Simulation summary

YNi2P2 [P4/nmm], on the lattice of YIr2P2
functional: DFT (r2SCAN)
calculated electronic band gap: 0.00 eV

GaAl4BSb6 [No. 156]
functional: DFT-PBEsol
remark: without LO-TO splitting
ω_max(Γ): 551 cm⁻¹

Ba4BiI5 [No. 71], +3.38% shear, axes [010] and [001]
functional: WC
calculated electronic band gap: 1.63 eV

Sc3CoGa3Ge2 [P-62m], +1.5% uniaxial strain along [1-100]
functional: AM05
density of states N(E) averaged over approximately EF ± 0.2 eV: 0.330 states/eV per atom

MnFe5Tl4 [No. 123], lattice fixed to that of MnFe5Al4
functional: HISS
remark: doubtful: the cell isn't fully relaxed
density of states N(E) averaged over approximately EF ± 0.2 eV: 0.277 states/eV per atom
spin polarization around the Fermi energy: -25.66 %
largest atomic spin magnetic moment: 3.940 μ_B

TiNb3C2P2 [No. 156]
functional: MACE-MPA-0 (machine-learned potential)
average volume per atom: 13.4 Å³/atom

BaSrMnO4 [I4mm]
functional: MS-PBEl
remark: doubtful
orientationally averaged effective hole mass (harmonic average): 1.663 mₑ

ZnAs2 [No. 98]
functional: r2SCAN+D4
calculated direct gap Eg,dir: 1.108 eV
lab value: ZnAs2 (P21/c): band gap = 0.92 eV

Ca5Mg [No. 12]
functional: HSEsol
remark: doubtful: it relaxed to a cell whose proportions differ from the given one's by over 8%
calculated electronic band gap: 0.00 eV

CuAl2S3I [No. 8]
functional: TASK
conduction-band effective mass: 0.57 mₑ

CoNi2Pt3Al6 [No. 6], lattice fixed to that of CoNi2Cu3Al6
functional: hybrid DFT (HSE06)
density of states N(E) averaged over approximately EF ± 0.4 eV: 0.234 states/eV per atom
spin polarization around the Fermi energy: -8.90 %
largest atomic spin magnetic moment: 1.560 μ_B

MnPt3Ni12 [No. 123]
functional: r2SCAN+rVV10
calculated electronic band gap: 0.00 eV

Cr3Si-type V3Pt
functional: DFT (r2SCAN)
unit cell dimension a: 4.788 Å
mass density: 10.53 g/cm3
mean nearest-neighbour distance: 2.465 Å
shortest center-to-vertex distance in the Pt coordination polyhedron: 2.677 Å
longest Pt–neighbour distance in the first coordination sphere: 2.677 Å
lab value: a = 4.808 Å (cubic)

CsRbK2Sr4Bi4 [I4mm], +0.8% biaxial strain in the (001) plane
functional: DFT-PBEsol
orientationally averaged effective hole mass (harmonic average): 0.682 mₑ
median energy of optical transitions: 2.823 eV
strain energy: 0.336 meV per atom
avg. in-plane stress (+ = tension): 0.159 GPa

TiIrGe [P-62m]
functional: DFT (r2SCAN)
bulk modulus B: 213 GPa

La2CuAu3Sn4 [No. 115]
functional: DFT (r2SCAN)
average volume per atom: 23.9 Å³/atom

Nb2Co2SiGe [P-4m2]
functional: DFT (LDA)
remark: doubtful
orientationally averaged effective hole mass (harmonic average): 0.544 mₑ

Nb2BiS6 [No. 12], -0.5% biaxial strain parallel to (001)
functional: HSE12s
density of states N(E) averaged over approximately EF ± 0.2 eV: 0.101 states/eV per atom

Ni5Co2Pt4 [No. 8]
functional: DFT-PBEsol
density of states N(E) averaged over approximately EF ± 0.4 eV: 1.317 states/eV per atom
spin polarization around the Fermi energy: -53.62 %
largest atomic spin magnetic moment: 1.908 μ_B

Cu3P [No. 221]
functional: hybrid DFT (HSE06)
ΔHf: 0.08 eV/atom
lab value: Cu3P (P63cm): formation enthalpy = -125 kJ/mol, or -0.325 eV/atom

SiO2 [P6322]
functional: hybrid DFT (HSE06)
calculated direct gap Eg,dir: 7.354 eV
lab value: SiO2 (P42/mnm): optical gap = 8.75 eV (single crystal, 290 K, optical absorption threshold)

Ru2NiAgAl6 [No. 38]
functional: r2SCAN+rVV10
average volume per atom: 13.8 Å³/atom

Ta2NbRe4 [No. 12]
functional: hybrid DFT (HSE06)
density of states N(E) averaged over approximately EF ± 0.2 eV: 0.424 states/eV per atom

LuZrSi2 [No. 38]
functional: hybrid DFT (HSE06)
calculated electronic band gap: 0.00 eV